Measurements on ScAuGe (P63mc) find a volume of 18.34 Å³/atom (diffraction). rev-vdW-DF2 predicts that the scandium gold germanide ScAuGe in P6_3mc, hexagonal has an atomic volume of 18.8 Å3/atom.
PET-OMat-S (machine-learned potential) gives the Lu-Zr compound LuZr3 in P-6m2, hexagonal an atomic volume of 24.6 Å3/atom.
r2SCAN+SOC predicts that the La-Au-Cu compound La2AuCu in P4/mmm, tetragonal has an atomic volume of 25.5 Å3/atom.
LDA+SOC gives the tin tantalum carbide Sn3TaC in Pm-3m, cubic an atomic volume of 18.9 Å3/atom.
optPBE-vdW gives Pb2CrSbO6 in C2/m, monoclinic an atomic volume of 13.0 Å3/atom.
MACE-MPA-0 (machine-learned potential) predicts that GdCuOSe in P4/nmm, tetragonal (ε_[100] = +1.5%, uniaxial) has an atomic volume of 17.3 Å3/atom.
r²SCAN predicts that the magnesium cadmium sulfide MgCd5S6 in R3, rhombohedral has an atomic volume of 24.9 Å3/atom.
In the lab, LiH2N (I-4) shows a volume of 8.13 Å³/atom (diffraction). rev-vdW-DF2 predicts that LiH2N in P-421m has an atomic volume of 7.7 Å3/atom.
HSE06 predicts that LuHfGe4 in Pm has an atomic volume of 18.9 Å3/atom.
PBEsol gives the Hf-Zr-Pt-In compound HfZr2Pt3In3 in Amm2, orthorhombic an atomic volume of 19.0 Å3/atom.
Experimentally, Ca2PI (R-3m) has a volume of 29.75 Å³/atom (diffraction). PBEsol predicts that Ca2PI in R3m, rhombohedral has an atomic volume of 29.0 Å3/atom.
r2SCANh predicts that the strontium zirconium lead oxide Sr4Zr3PbO12 in Im-3m, cubic has an atomic volume of 14.3 Å3/atom.
r²SCAN predicts that the lead magnesium tin sulfide PbMgSnS3 in Imm2, orthorhombic has an atomic volume of 23.3 Å3/atom.
r²SCAN predicts that In2Al2PAs3 in P3m1, trigonal (-2.4% equibiaxial strain in (10-10)) has an atomic volume of 24.1 Å3/atom.
PET-OMat-S (machine-learned potential) predicts that MgZn4Se3Te2 in R3m, rhombohedral (+1% equibiaxial strain in (0001)) has an atomic volume of 27.2 Å3/atom.
rev-vdW-DF2 gives HfSn2S6 in P-3m1 an atomic volume of 22.9 Å3/atom.
r²SCAN predicts that the Ta-Mn-Ru compound TaMnRu2 in P4/mmm, tetragonal has an atomic volume of 14.7 Å3/atom.
PET-OMAD-S+D3(BJ) (machine-learned potential) predicts that ordered CdBr0.75Cl1.25 in Pm, monoclinic has an atomic volume of 24.7 Å3/atom.
LDA predicts that the Pt-In compound PtIn in R-3m, rhombohedral has an atomic volume of 16.9 Å3/atom.
SevenNet-0 (machine-learned potential) gives Na2HgSiS3Se in Cm an atomic volume of 24.3 Å3/atom.
r2SCAN+rVV10 predicts that the tin scandium telluride Sn2Sc2Te5 in P-3m1, trigonal has an atomic volume of 31.1 Å3/atom.
r²SCAN gives Ba2Cd4P2SbAs in I4mm, tetragonal an atomic volume of 31.3 Å3/atom.
PBEsol predicts that the Hf-Rh-Ni-Cu compound HfRhNiCu in Pmmm, orthorhombic (+0.8% equibiaxial strain in (001)) has an atomic volume of 13.7 Å3/atom.
SOGGA predicts that the strontium lanthanum oxide SrLaO4 in Cm, monoclinic (+0.75% equibiaxial strain in (100)) has an atomic volume of 15.8 Å3/atom.